Simulation summary

monoclinic NbMoSi₄ in C2/m, #12 (at p = 1.5 GPa) was studied in r2SCAN meta-GGA, where its cell volume per atom equals 14 Å³ per atom.

tetragonal Ta₃Si₄ in I4/mmm, #139 was studied in WC, where its cell volume per atom equals 15 Å³ per atom.

As measured, Rb2WCl6 (Fm-3m) has a volume of 27.42 Å³/atom (293 K, diffraction). K2PtCl6-type Rb₂WCl₆ was studied in DFT-LDA, where its cell volume per atom equals 24 Å³ per atom.

In experiments on CrFe2Ga (Fm-3m), the volume is 12.35 Å³/atom (diffraction). Heusler CrFe2Ga in Fm-3m was studied in PET-OMat-S (machine-learned potential), where its cell volume per atom equals 11 Å³ per atom.

Within DFT-LDA, monoclinic TaB₃ in C2/m, #12 is found to have a cell volume per atom of 10 Å³ per atom.

Within r2SCAN meta-GGA, tetragonal Rb₄Li₄Te₃Se in I4mm, #107 is found to have a cell volume per atom of 31 Å³ per atom.

Within r2SCAN meta-GGA, InGa4P3As2 in R3m is found to have a cell volume per atom of 22 Å³ per atom.

Within r²SCAN+D3(BJ), orthorhombic TaW₂C₂ in Immm, #71 is found to have a cell volume per atom of 12 Å³ per atom.